| compound | space group | system | measured | functional | remark | result |
|---|---|---|---|---|---|---|
| Fe2SSe | P21/m | -2% uniaxial strain along [100] | - | PBEsol | - | total magnetic moment per atom 0.01 μB/atom |
| rock-salt YN | Fm-3m | +0.8% uniaxial strain along [110] | unstrained YN (Fm-3m): smallest direct gap = 1.45 eV (powder, optical absorption edge) | GW (G0W0@PBE) | - | calculated direct gap Eg,dir 0.965 eV |
| Al3B2As3Bi2 | R3m | at 4 GPa | - | r2SCAN | - | average DOS within approximately ±0.2 eV of the Fermi level 0.089 states/eV per atom |
| CdZn5S3Se3 | P3m1 | under +0.75% shear between [1-100] and [11-20] | - | PBE | - | calculated direct gap Eg,dir 1.112 eV |
| CuPt-ordered In2AsSb | - | +1.6% isotropic strain within the (11-20) plane | - | PBEsol | - | total energy per atom referenced to zero strain 4.432 meV per atom; average in-plane stress (tensile positive) 1.415 GPa |
| TaNbAsSb | Imm2 | external pressure of 7.5 GPa | - | PBEsol | - | average DOS within approximately ±0.2 eV of the Fermi level 0.204 states/eV per atom |
| In4BP5 | Cm | - | - | GFN1-xTB (tight binding) | - | average volume per atom 23.2 A^3/atom |
| CuMg4P3 | P-6m2 | external pressure of 1 GPa | - | LDA | - | average DOS within approximately ±0.2 eV of the Fermi level 0.284 states/eV per atom |
| CoCuAl6 | P-6m2 | - | - | LDA | - | average volume per atom 14.0 A^3/atom |
| wurtzite GaAs | P63mc | - | GaAs (F-43m): shear modulus = 46.6 GPa, Young's modulus = 119 GPa (single crystal), Poisson's ratio = 0.24, Knoop hardness = 750 kgf/mm² (300 K) | LDA | - | isotropic shear modulus μ (Hill approximation) 45.31 GPa; Young's modulus E in the Hill approximation 113.0 GPa; energy relative to zinc blende 10.78 meV per atom; Poisson's ratio from the Hill-averaged bulk and shear moduli 0.247; empirical Vickers hardness estimate 6.842 GPa |
| Cs2RbI3 | I4/mmm | uniaxially strained by -1.5% along [001] | - | PBE+D3(BJ) | - | average volume per atom 54.0 A^3/atom |
| Sb2PCl2I | - | ultrathin sheet | - | revPBE+D3(BJ) | - | calculated direct gap Eg,dir 1.153 eV |
| Ta2O5 | Cmmm | +2% isotropic strain within the (100) plane | unstrained Ta2O5 (phase not stated): electronic permittivity = 4.84 (from refractive index squared), refractive index = 2.24 (single crystal, at 514.5 nm) | PBEsol | - | frequency of the lowest Γ-point optical mode (negative values denote imaginary frequencies) -176.4 cm-1; average electronic part of the relative permittivity 5.599; long-wavelength refractive index n∞ averaged over polarisation directions 2.366 |
| diamond cubic Sn | - | +1.6% strain along [001], no Poisson relaxation | - | PBEsol | - | mean nearest-neighbour distance 2.839 angstrom; shortest Sn–neighbor distance in the first coordination shell 2.839 angstrom; first-shell Sn bond distance (max.) 2.839 angstrom |
| Sc2InBiO6 | Cm | - | - | PBEsol | - | average volume per atom 12.6 A^3/atom |
| LaYTa2O8 | P2 | +2.4% isotropic strain within the (001) plane | - | PBE | - | first-shell Ta bond distance (max.) 2.232 angstrom; lattice strain perpendicular to the (001) planes -1.613 % |
| InAlB2P4 | R3m | - | - | PBE | doubtful: the result may have an error that comes from the set-up or the analysis | average distance from the P site to its first coordination shell 2.187 angstrom |
| Pb2TiSnO6 | Pmm2 | - | - | PBE | - | average volume per atom 13.8 A^3/atom |
| LaFeBi | Pnma | - | - | PBE | - | maximum local spin moment 2.370 Bohr magnetons |
| LiAu2SbI6 | P4/m | - | - | SevenNet-l3i5+D3(BJ) (machine-learned potential) | doubtful: it relaxed to a cell whose proportions differ from the given one's by over 8%; without LO-TO splitting | ω_max(Γ) 282 cm-1 |
| InLiO | P4/mmm | - | - | MACE-MPA-0 (machine-learned potential) | - | c44 28.69 GPa; Poisson's ratio from the Hill-averaged bulk and shear moduli 0.310; polycrystalline longitudinal sound velocity 4.494 km s⁻¹; polycrystalline transverse sound velocity 2.359 km s⁻¹; elastic Debye temperature θD 329.2 K |
| Pd3P | I-4 | - | - | PBEsol | doubtful: it includes the strain energy of another functional's geometry | formation enthalpy -0.49 eV atom⁻¹ |
| Li5GeP3 | C2/c | - | - | PBE | - | mean Ge-site bond distance (CN = 4) 2.453 angstrom |
| MnFeNi | I4mm | - | - | MEAM (force field) | - | incompressibility 161 GPa |
| TaTiSi | P3_212 | - | - | PBE | - | formation enthalpy -0.40 eV atom⁻¹ |
| HfNb3O8 | Immm | - | - | MACE-MPA-0 (machine-learned potential) | - | average volume per atom 12.4 A^3/atom |
| α-NaCoO2 | - | uniaxially strained by +0.8% along [1-100] | unstrained NaCoO2 (rhombohedral, ABCABC oxygen packing, R-3m): a = 2.88, c = 15.58 Å (powder) | r2SCAN | - | length of lattice vector a 2.900 angstrom; c-axis length 15.41 angstrom; crystallographic density Dx 5.078 g/cc; mean nearest-neighbour distance 2.028 angstrom; shortest Co–neighbor distance in the first coordination shell 1.936 angstrom; first-shell Co bond distance (max.) 1.943 angstrom |
| Pb2Pd3As | R-3m | - | - | PET-MAD-S 1.6 (machine-learned potential) | - | c44 5.45 GPa |
| CdHgBr4 | - | sheet | - | PBE+D3 | - | electron effective mass 0.48 mₑ |
| TiIr3O8 | Cmmm | uniaxially strained by +1% along [001] | - | PBEsol | - | length of lattice vector a 6.364 angstrom; unit cell dimension b 6.393 angstrom; c-axis length 6.271 angstrom; crystallographic density Dx 9.797 g/cc; mean nearest-neighbour distance 1.961 angstrom; shortest Ti–neighbor distance in the first coordination shell 1.959 angstrom |
| ZrPtGe | F-43m | - | - | GLLB-SC | - | electron effective mass 0.91 mₑ |
| layered hexagonal AlN | - | - | AlN (P63mc): electronic permittivity = 4.6 | PBEsol | - | average electronic part of the relative permittivity 4.695 |